Calculations on the (001) surface plane of orthorhombic Ba₃InP₃ (barium indium phosphide) (Pnma, no. 62) (outermost layer a half layer of Ba, subsurface Ba, P, P, P, Ba, In, In, Ba, P, P, P, Ba, 2 Ba and Ba, from the bulk band edges) with r²SCAN+rVV10 yield a valence band maximum below the vacuum level of 2.37 eV.
Calculations on the (110) dittmarite-type KNiPO₄·H₂O surface (outermost layer H (out of KH), subsurface O, H, O, K (out of KH) and Ni, from the bulk band edges) with r²SCAN+U yield a valence band maximum below the vacuum level of 6.01 eV.
With r2SCAN, we obtain for the (01-12) surface of Ba3AgBiO6 (R-3c) (ending in half a plane of Bi over O, from the bulk band edges) a valence band maximum below the vacuum level of 4.34 eV.
With r2SCAN, we obtain for the (310) surface of In2AlN3 (Cmc21) (ending in N over In, from the bulk band edges) a valence band maximum below the vacuum level of 5.66 eV.
Calculations on the (110) surface plane of monoclinic Ba₅Ru₂O₉(O₂) (C2/c, no. 15) (outermost layer Ba (out of Ba₃Ru₂), subsurface O, a half layer of O, 2 O, Ba₂Ru₂ (out of Ba₃Ru₂) and 2 O, from the bulk band edges) with HSE06 yield a valence band maximum below the vacuum level of 4.29 eV.
With r2SCAN, we obtain for the (001) triclinic Rb₄B₉S₉ surface (P1̄, no. 2) (outermost layer Rb, subsurface S, from the bulk band edges) a valence band maximum below the vacuum level of 4.33 eV.
Measurements on SnI2 (C2/m) find an ionisation energy of 5.64 eV (film, UPS). Calculations on the (100) surface plane of monoclinic SnI₂ (tin iodide) (C2/m, no. 12) (outermost layer a half layer of Sn, subsurface I, from the bulk band edges) with HSE06 yield a valence band maximum below the vacuum level of 5.55 eV.
Calculations on the (001) surface of Li7Nb8O24 (P1) (ending in O over O, O and 2 Nb, from the bulk band edges) with HSE06 yield a valence band maximum below the vacuum level of 8.19 eV.
Calculations on the (101) surface of Cu2InGaSe4 (I-4) (ending in Se over In, Se and Ga, from the bulk band edges) with HSE06 yield a valence band maximum below the vacuum level of 5.64 eV.
With r2SCAN, we obtain for the (110) surface of Bi2TeO6 (Cmce) (ending in half a plane of TeO2 over O, from the bulk band edges) a valence band maximum below the vacuum level of 6.90 eV.
Calculations on the (100) triclinic Na₄Ge₂Se₅ surface (P1̄, no. 2) (outermost layer a half layer of Na, subsurface Se and Na, from the bulk band edges) with r²SCAN+rVV10 yield a valence band maximum below the vacuum level of 5.05 eV.
Calculations on the (01-12) surface of Sc2(CN2)3 (R-3c) (ending in N over C, from the bulk band edges) with HSE06 yield a valence band maximum below the vacuum level of 7.51 eV.
With HSE06, we obtain for the (010) orthorhombic CaTiO₃ surface (Pnma, no. 62) (outermost layer CaO, subsurface O, from the bulk band edges) a valence band maximum below the vacuum level of 5.10 eV.
Calculations on the (110) monoclinic Cu₂Ga₂TeSe₃ surface (C2, no. 5) (outermost layer Se, subsurface Ga and Se, from the bulk band edges) with HSE06 yield a valence band maximum below the vacuum level of 5.61 eV.
With r²SCAN+U, we obtain for the (001) surface plane of monoclinic Ca₂AlMoO₆ (calcium aluminum molybdenum oxide) (P2₁/c, no. 14) (outermost layer 2 O, subsurface AlMo, from the bulk band edges) a valence band maximum below the vacuum level of 4.96 eV.
Calculations on the (001) monoclinic Er(OH)₂Cl surface (P2₁/m, no. 11) (outermost layer Cl, subsurface H, from the bulk band edges) with r²SCAN+rVV10 (remark: 4f levels left out) yield a valence band maximum below the vacuum level of 7.70 eV.